Task: estimate the MACE-MPA-0 (machine-learned potential) result for ZrMoN2 [P4/mmm, no. 123].
Answer: lowest zone-center optical phonon frequency (negative if imaginary) -114.4 1/cm

Q: What does GFN1-xTB (tight binding) give for In4PN3 [P-43m, no. 215]?
A: The volume is 19.6 Å³/atom.

Q: What does DFT-PBEsol give for CoP [P6_3/mmc, no. 194]?
A: The heat of formation is -0.60 eV/atom.
In the lab, CoP (Pnma) shows a formation enthalpy of -125.6 kJ/mol (298 K, relative to white phosphorus).

Q: What does DFT (LDA) give for KH3F4 [R-3c, no. 167] (+3% uniaxial strain along [1-100]) (remark: doubtful: it relaxed to a cell whose proportions differ from the given one's by over 8%)?
A: The strain energy is 1.435 meV/atom and the stress along the uniaxial loading direction (positive for tension) is 1.563 GPa.

Q: What does SevenNet-l3i5 (machine-learned potential) give for CdPO3 [R3, no. 146] (+2.4% uniaxial strain along [0001])?
A: The volume is 18.2 Å³/atom.

Task: estimate the DFT (LDA) result for RbLi2CuS2 [P-6m2, no. 187] (remark: doubtful).
Answer: average DOS within approximately ±0.2 eV of the Fermi level 0.043 states/eV per atom

Task: estimate the PET-OMat-S (machine-learned potential) result for ZrGeN2 [R-3m, no. 166].
Answer: elastic stiffness constant C44 62.23 GPa

Task: estimate the DFT-PBEsol result for YSc2Al3N6 [C2/m, no. 12] (+2% biaxial strain in the (001) plane).
Answer: volume 10.8 Å³/atom

Q: What does PBEsol0 give for Cd3SSeTe [P3m1, no. 156] (+3% biaxial strain in the (0001) plane)?
A: The computed smallest valence-to-conduction band gap at the same k-point is 1.270 eV.

Q: What does DFT (r2SCAN) give for As [Pm-3m]?
A: The average DOS within approximately ±0.2 eV of the Fermi level is 0.386 states/eV per atom.

Q: What does DFT (r2SCAN) give for CaAu5 [F-43m, no. 216] (-3% biaxial strain in the (111) plane, other dimensions held)?
A: The average DOS within approximately ±0.2 eV of the Fermi level is 0.315 states/eV per atom.

Q: What does PBE+D3(BJ) give for V3S4Se2 [P-3m1, no. 164]?
A: The volume is 17.0 Å³/atom.

Task: estimate the DFT (r2SCAN) result for W3MoO12 [I4mm] (-1.5% biaxial strain in the (100) plane).
Answer: computed smallest valence-to-conduction band gap at the same k-point 0.724 eV

Task: estimate the DFT-PBE result for HfSnSe4 [P-4m2, no. 115].
Answer: average DOS within approximately ±0.2 eV of the Fermi level 0.215 states/eV per atom

Q: What does DFT-PBEsol give for InGaO3 [R32, no. 155]?
A: The heat of formation is -1.77 eV/atom.

Q: What does DFT-PBEsol give for gamma-TiAl [P4/mmm, no. 123]?
A: The heat of formation is -0.41 eV/atom.
Measurements on TiAl (P4/mmm) find a formation enthalpy of -72.7 kJ/mol.